When trigonal Al4AsIn2P5 [P3m1] (keeping the Ga2Al4P5As lattice) is calculated with DD-RSH-CAM, the computed smallest direct gap is 2.913 eV.
We ran PET-MAD-S 1.6 (machine-learned potential) on Ir4PtAl5 [P4/mmm] (remark: doubtful: it relaxed to a cell whose proportions differ from the given one's by over 8%) and found that its bulk modulus is 195 GPa.
We ran DFT (r2SCAN) on tetragonal LaS2Sc [P4/mmm] and found that its volume is 22.3 Å³ per atom.
When trigonal SSeTe2Zr2 [P3m1] (+1% strain applied along the [11-20] axis) is calculated with vdW-DF-cx, the density of states within about 0.2 eV of the Fermi level is 0.210 states/eV per atom.
When 2H-Se2W [P6_3/mmc] (under +3% shear between [11-20] and [0001]) is calculated with HSE06+D3, the computed smallest direct gap is 2.038 eV, the energy relative to the unstrained cell is 0.816 meV/atom and the shear stress is 0.425 GPa. Measurements on Se2W (P63/mmc) find a smallest direct gap of 1.69 eV (as the energy of the A exciton, extrapolated to 0 K, by reflectance contrast spectroscopy, on a flake 20 nm thick).
We ran hybrid DFT (HSE06) on trigonal BaCaIn2Mg2 [P-3m1] and found that its volume is 31.4 Å³ per atom.
We ran SevenNet-0 (machine-learned potential) on monoclinic BaGa2O4 [C2] and found that its formation energy is -2.25 eV per atom.
We ran hybrid DFT (HSE06) on Sr2Zn3O5 [Immm] and found that its mean electron effective mass is 0.33 electron masses.
When monoclinic PbS3TeZn3 [Pm] is calculated with r2SCAN+SOC, the mean electron effective mass is 0.41 electron masses.
When tetragonal In3NaP2Te2 [P-4m2] is calculated with r2SCAN+D3(BJ), the volume is 30.7 Å³ per atom.
We ran DFT (r2SCAN) on monoclinic ordered Ga0.5Al0.5As [P2/m] (keeping the GaAlP2 lattice) and found that its mean distance to the nearest neighbour is 2.370 Å and its mean distance from the As site to its 4 nearest neighbours is 2.374 Å.
When HfNb2Al [P4/mmm] (on the lattice of TaNb2Al) is calculated with r2SCAN+SOC, the density of states within about 0.2 eV of the Fermi level is 0.890 states/eV per atom and the mean Fermi velocity is 3.219 10⁵ m/s.
When orthorhombic MnRh [Pmma] is calculated with DFT (r2SCAN) (remark: not the ground state; doubtful; without LO-TO splitting), the highest zone-center phonon frequency is 269 cm⁻¹.
When Mg2ZnO3 [I4/mmm] (-1.6% uniaxial strain along [001]) is calculated with WC, the computed band gap is 2.52 eV.
We ran DFT (LDA) on rhombohedral GaHf2N [R3m] and found that its density of states within about 0.2 eV of the Fermi level is 0.348 states/eV per atom and its mean Fermi velocity is 5.051 10⁵ m/s.
When rhombohedral KN3 [R-3m] is calculated with DFT-PBEsol, the elastic constant C13 is 16.79 GPa, the elastic constant C33 is 52.18 GPa, the elastic constant C44 is 2.39 GPa, the Poisson's ratio (Hill average) is 0.390, the longitudinal speed of sound in a polycrystal is 3.808 km/s and the transverse speed of sound in a polycrystal is 1.619 km/s.
When tetragonal As2Ba2MnO2Zn2 [I4/mmm] ((001)-plane biaxial strain: -1%) is calculated with TM, the net magnetic moment is 0.53 μB per atom.
We ran TM on orthorhombic Cr3Ir2PdZr6 [Cmmm] (remark: doubtful: it includes the strain energy of another functional's geometry) and found that its formation energy is -0.32 eV per atom.
We ran TM on Pd2In3 [P-3m1] (+2.4% uniaxial strain along [0001], other dimensions held) (remark: doubtful) and found that its energy relative to the unstrained cell is 6.189 meV/atom.
When trigonal As2Mn2Sr [P-3m1] is calculated with DFT-PBEsol (remark: not the ground state; without LO-TO splitting), the highest zone-center phonon frequency is 287 cm⁻¹.
We ran DFT-PBEsol on trigonal ordered Sn0.25Si0.75 [P-3m1] (+3% strain applied along the [0001] axis) (remark: without LO-TO splitting) and found that its highest zone-center phonon frequency is 446 cm⁻¹.
When tetragonal AgNaPo [P4/nmm] is calculated with PET-MAD-S 1.6 (machine-learned potential), the bulk modulus is 27 GPa.
We ran rev-vdW-DF2 on 3R-MoS2 [R3m] (+1.5% strain applied along the [11-20] axis) and found that its mean transverse strain is -0.360 %.
When epsilon-Au3In (-3% strain applied along the [001] axis) is calculated with DFT (r2SCAN) (remark: without LO-TO splitting), the highest zone-center phonon frequency is 151 cm⁻¹.